First-principles data

According to DFT-HSE06, MoSrBa₂O₆ [R3̄] has a calculated band gap of 3.7 eV.
According to r2SCAN+U, VTiPb₂O₆ [P4mm] has a calculated band gap of 1.4 eV.
According to DFT-PBE, mercury(II) sulfide [R3m] has a calculated band gap of 0.0 eV. As measured, HgS (P3121) has a band gap of 2.1 eV (red form).
According to DD-RSH-CAM, MgKP [P4/nmm] has a calculated band gap of 2.9 eV.
According to DFT-HSE06, Al₂HgPoTe₃ [Cm] has a calculated band gap of 1.9 eV.
According to DFT-r2SCAN, Mn₂GeO₆ [P4̄2₁m] has a calculated band gap of 0.9 eV.
At the DFT-HSE06 level, CrLiSe [P4/nmm] shows a calculated band gap of 0.9 eV.
According to DFT-HSE06, AlLiRb₄O₄ [I222] has a calculated band gap of 4.3 eV.
At the DFT-HSE06 level, Li₂PO₂N [Cmc2₁] shows a calculated band gap of 7.6 eV.
According to r2SCANh, stannite InZn₂CuSe₄ has a calculated band gap of 1.4 eV.
At the an optimally tuned hybrid with spin-orbit coupling level, Tl2HgZnF6 [R-3] shows a calculated band gap of 6.4 eV.
At the DFT-HSE06 level, RaAg2SnSe4 [I222] shows a calculated band gap of 1.0 eV.
According to DD-r2SCANH with spin-orbit coupling, LaPbO₂Cl [Cmcm] has a calculated band gap of 4.7 eV.
According to r2SCAN+U, V₈Cr₂O₁₁ [P1̄] has a calculated band gap of 1.1 eV.
At the an optimally tuned hybrid with spin-orbit coupling level, BaCS₃ [Pnma] shows a calculated band gap of 2.7 eV.
According to HSE06+D3, TlCsO₂ [P6₃/mmc] has a calculated band gap of 2.4 eV.
According to DFT-HSE06, phosphorus nitride imide [C2] has a calculated band gap of 5.4 eV.
According to r2SCAN+U, CrUO6 [C2] has a calculated band gap of 2.4 eV.
According to DFT-HSE06, zirconium(I) chloride [P4̄3m] has a calculated band gap of 0.0 eV.
According to DFT-HSE06, NaKB₂O₄ [P2₁/m] has a calculated band gap of 5.7 eV.
According to DFT-r2SCAN, sodium bismuth disulfide [I4₁/amd] has a calculated band gap of 1.0 eV. Experimentally, NaBiS2 (alloy, Fm-3m) has a band gap of 1.4 eV (nanostructure, optical absorption).
According to DFT-r2SCAN, Sr3Os2Tc2O12 [P-4] has a calculated band gap of 0.6 eV.
At the r2SCAN+D4 level, Ag₄SO₄ [F4̄3m] shows a calculated band gap of 2.1 eV.
At the DFT-HSE06 level, Au₂NaKO₄ [C2/m] shows a calculated band gap of 3.0 eV.